Computed values

formula  symmetry  functional  n<sub>max</sub> − n<sub>min</sub>  n  lab value
Nb<sub>2</sub>BaO<sub>6</sub>  Pbam, no. 55  r2SCANh, of the electrons alone, at long wavelengths  0.246  2.146  -
WMo2O6  P42/mnm  PBEsol+U, on the structure from r2SCAN+U, of the electrons alone, at long wavelengths  0.058  2.601  -
SnAg<sub>2</sub>BaS<sub>4</sub>  I222, no. 23  r2SCAN, of the electrons alone, at long wavelengths  0.233  2.480  -
Cd<sub>4</sub>SeS<sub>3</sub>  Pmn2<sub>1</sub>, no. 31  HSEsol, of the electrons alone, at long wavelengths  0.018  2.333  CdSe0.25S0.75 (alloy, P63mc): refractive index = 2.32 (film, transmission)
Ba<sub>2</sub>O<sub>5</sub>S  C2/m, no. 12  r2SCAN0, of the electrons alone, at long wavelengths  0.038  1.646  -
Y<sub>5</sub>Gd<sub>3</sub>O<sub>12</sub>  P1, no. 1  HSE06, on the structure from r2SCAN, of the electrons alone, at long wavelengths  0.001  1.903  -
CuAu-ordered GaInSb<sub>2</sub>  -  HSEsol, of the electrons alone, at long wavelengths  0.005  3.784  -
TaTiKO<sub>5</sub>  Pnma, no. 62  r2SCANh, of the electrons alone, at long wavelengths  0.236  1.940  -
CaLi<sub>2</sub>SiO<sub>4</sub>  I-42m, no. 121  r2SCANh, of the electrons alone, at long wavelengths  0.021  1.681  -
Al4TiO8  C2/m  r2SCANh, of the electrons alone, at long wavelengths  0.152  1.832  -
calcite-type AlBO3  R-3c  HSE06, of the electrons alone, at long wavelengths  0.073  1.734  -
Fe2Mo3O12  Pbcn  HSE06, on the structure from r2SCAN+U, of the electrons alone, at long wavelengths  0.043  1.899  -
Mo<sub>3</sub>Y<sub>2</sub>O<sub>12</sub>  Pba2, no. 32  r2SCANh, of the electrons alone, at long wavelengths  0.046  1.773  Mo3Y2O12 (phase not stated): refractive index = 2.031 (at 589 nm)
Hg<sub>2</sub>GeSiP<sub>4</sub>  I-4, no. 82  r2SCANh, of the electrons alone, at long wavelengths  0.052  3.439  -
Mg3Hg2Se5  I-4m2  r2SCAN, of the electrons alone, at long wavelengths  0.176  2.519  -
Mo<sub>2</sub>FeAgO<sub>8</sub>  P2/c, no. 13  HSE06, on the structure from r2SCAN+U, of the electrons alone, at long wavelengths  0.211  2.359  -
CaSr<sub>4</sub>O<sub>5</sub>  I4/m, no. 87  PBE0, of the electrons alone, at long wavelengths  0.001  1.831  -
InNa<sub>3</sub>O<sub>3</sub>  P-1, no. 2  r2SCAN, of the electrons alone, at long wavelengths  0.113  1.753  -
ZrY<sub>2</sub>O<sub>5</sub>  Pnma, no. 62  r2SCAN, of the electrons alone, at long wavelengths  0.059  2.162  -
ZrGe2O6  Pbcn  r2SCAN, of the electrons alone, at long wavelengths  0.057  2.112  -
BeCdSi2As4  I-4  r2SCANh, of the electrons alone, at long wavelengths  0.042  3.162  -
Nb<sub>2</sub>MgBa<sub>3</sub>O<sub>9</sub>  P-3m1, no. 164  r2SCANh, of the electrons alone, at long wavelengths  0.030  2.072  -
BeAg2SiTe4  I-4  HSEsol, of the electrons alone, at long wavelengths  0.027  2.898  -
wurtzite ZnO  -  HSEsol, of the electrons alone, at long wavelengths  0.015  1.943  size of the birefringence = 0.016 (zincite, at 589 nm, natural crystal, 99.63% ZnO), refractive index = 2.008 (zincite, at 589 nm)
AlSiTe<sub>3</sub>  P-31m, no. 162  r2SCAN, of the electrons alone, at long wavelengths  0.820  3.082  -
K4NaTa5O15  Pmm2  r2SCANh, of the electrons alone, at long wavelengths  0.011  2.128  -
In<sub>2</sub>TeSe  R3m, no. 160  HSEsol, of the electrons alone, at long wavelengths  0.136  2.770  -
TlNaS<sub>2</sub>  R-3m, no. 166  r2SCANh, of the electrons alone, at long wavelengths  0.490  2.540  -
In<sub>2</sub>CaO<sub>4</sub>  P2<sub>1</sub>/c, no. 14  r2SCANh, of the electrons alone, at long wavelengths  0.039  1.980  -
wurtzite GaN  P63mc  r2SCAN, of the electrons alone, at long wavelengths  0.031  2.324  refractive index = 2.3 (wurtzite, at 1550 nm)
SbSiTe3  R-3  r2SCAN, of the electrons alone, at long wavelengths  1.075  3.956  -
Ga<sub>4</sub>Sr<sub>3</sub>O<sub>9</sub>  P-1, no. 2  r2SCAN0, of the electrons alone, at long wavelengths  0.015  1.697  -